Calculated properties

PBEsol gives NaLaZr2O6 [Imm2] a calculated lowest direct band-gap energy E_dir of 3.849 eV.

PET-OMAD-S (machine-learned potential) predicts that AuAg9In2 [Cmmm] (+1.2% biaxial strain in the (001) plane) has a strain energy per atom of 1.348 meV per atom and a half-trace of the in-plane stress tensor (compression negative) of 1.034 GPa.

PBEsol gives In2PSb [R3m] (-0.75% uniaxial strain along [0001]) a calculated band gap Eg of 0.0 eV.

rev-vdW-DF2 gives W2Mo2SeTe7 [P3m1] (+2% biaxial strain in the (0001) plane, other dimensions held) a nearest-neighbor distance averaged over all atoms of 2.724 Å, a shortest W–neighbor distance in the first coordination shell of 2.601 Å and a longest W bond length in the first coordination shell of 2.759 Å.

rigid-ion Morse (force field) gives zinc metastannate (ZnSnO3) [R32] (-2% biaxial strain in the (0001) plane) a strain energy per atom of 9.128 meV per atom and a half-trace of the in-plane stress tensor (compression negative) of -6.763 GPa.

PBE predicts that Ti3Ru5RhAl3 [P4mm] (+1.5% uniaxial strain along [100]) has a DOS within ~0.4 eV of EF of 0.446 states/eV per atom, a strain energy per atom of 2.663 meV per atom and a uniaxial stress σ (positive in tension) of 4.209 GPa.

Measurements on unstrained LaGaO3 (R-3c) find a volume of 11.91 Å³/atom (diffraction). PBE predicts that rhombohedral lanthanum gallate (+1.5% uniaxial strain along [0001]) has a volume per atom of 12 Å³ per atom.

PBE predicts that GeCO4 [Cc] (on the lattice of SnCO4) has a nearest-neighbor distance averaged over all atoms of 1.540 Å and a mean bond length between the Ge site and its 5 nearest neighbours of 1.934 Å.

LDA gives CrPtTe4 [P2/m] (remark: doubtful: it includes the strain energy of another functional's geometry) a ΔHf of -0.2 eV atom⁻¹.

PET-OMAD-S (machine-learned potential) predicts that KTaS3 [R3m] (remark: doubtful; without LO-TO splitting) has a highest Γ-point phonon frequency of 345 1/cm.

PBE gives Mn2PAs [Pmc21] (+1.5% biaxial strain in the (001) plane) a DOS within ~0.2 eV of EF of 0.496 states/eV per atom, a spin polarization near the Fermi level of -51.50 %, a maximum site-projected spin moment of 1.758 μ_B, a strain energy per atom of 4.611 meV per atom and a half-trace of the in-plane stress tensor (compression negative) of 3.904 GPa.

MACE-MPA-0 (machine-learned potential) gives NbVN2 [P4/mmm] a ΔHf of -0.9 eV atom⁻¹.

PBEsol predicts that In3AlO6 [R3] (-1.6% biaxial strain in the (0001) plane) has an εzz (z normal to the (0001) plane) of 1.526 %.

r2SCAN predicts that Ta5Pt3Si8 [Pm] has a cell parameter a of 6.599 Å, a cell parameter along the b axis of 3.534 Å, a unit-cell parameter c of 10.37 Å, a crystallographic density Dx of 11.80 g/cm^3, a nearest-neighbor distance averaged over all atoms of 2.479 Å and a lattice parameter β (conventional cell) of 94.38 degrees.

BLYP gives CuAlNF [P3m1] a ΔHf of -1.5 eV atom⁻¹.

LDA gives SnHf3Se2Te6 [P3m1] (remark: doubtful: it includes the strain energy of another functional's geometry) a ΔHf of -0.5 eV atom⁻¹.

PBE gives Sr2HfTaO6 [P4/mmm] a crystallographic density Dx of 7.589 g/cm^3, a nearest-neighbor distance averaged over all atoms of 2.212 Å, a cell parameter a of 4.097 Å, a unit-cell parameter c of 8.222 Å and a mean bond length between the Ta site and its 6 nearest neighbours of 2.042 Å.

GW (G0W0@PBE) gives TiSnS4 [P-3m1] a calculated lowest direct band-gap energy E_dir of 1.596 eV.

r2SCAN gives zinc tin nitride (ZnSnN2) [R-3m] (remark: doubtful) an electron effective mass m* of 0.14 m_0.

As measured, TaN (P63/mmc) has a = 3.048, c = 4.918 Å (diffraction). As measured, TaN (phase not stated) has a density of 13.7 g/cm³ (bulk). PBE predicts that tantalum nitride (TaN) [P63/mmc] has a crystallographic density Dx of 15.08 g/cm^3, a nearest-neighbor distance averaged over all atoms of 2.217 Å, a cell parameter a of 2.968 Å, a unit-cell parameter c of 5.630 Å and a mean bond length between the Ta site and its 6 nearest neighbours of 2.217 Å.

rev-vdW-DF2 gives SnMgSe2 [P4mm] a calculated band gap Eg of 0.2 eV.

rSCAN gives a nanosheet of NbMoS4 a work function Φ of 6.2 eV.

PBEsol predicts that Si2GeO6 [C222] (-0.8% biaxial strain in the (001) plane) has a volume per atom of 15 Å³ per atom.

MACE-MPA-0+D3(BJ) (machine-learned potential) predicts that InGaAl2O6 [R3] has an elastic tensor component C44 of 97.18 GPa, a νH of 0.279, a polycrystalline longitudinal sound velocity of 7.744 km/s, a polycrystalline transverse sound velocity of 4.285 km/s and a Debye characteristic temperature from elastic data of 664.5 K.